Computed values

Crystal, Symmetry, Case, Functional, Remark, Calculated smallest direct gap [eV], lab value
BrH, I4mm, -, GW (G0W0@PBE), -, 7.070, -
Ge5HfN8, Pm, -, r2SCAN0, -, 3.914, -
Al₃Ga₄InSb₈, R3m, at a pressure of 1 GPa, PBE+D4, doubtful: the gap is so narrow that the bands may be crossed or inverted, 0.118, -
LaO₃Sc, R3̄c, -, HSE06 hybrid DFT, -, 5.815, LaO3Sc (Pnma): band gap = 6.0 eV (onset of optical conductivity)
ferroelectric orthorhombic HfO₂, -, -0.5% strain applied along the [100] axis, HSE06@PBE, -, 6.530, unstrained HfO2 (phase not stated): smallest direct gap = 5.9 eV
MoS₄W, Pm, -, HSE06@PBE, -, 2.126, "Mo0.5W0.5S2 (alloy, P63/mmc): smallest direct gap = 1.86 eV (300 K, A exciton transition energy, exciton binding not added)"
MgO₂Zn, P3m1, -, GW (G0W0@PBE), -, 3.090, "MgO2Zn (alloy, P63mc): band gap = 4.5 eV (film)"
AgLi₂Sb, Cmcm, +2.4% biaxial (001) strain at constant perpendicular cell length, DFT-LDA, -, 0.245, -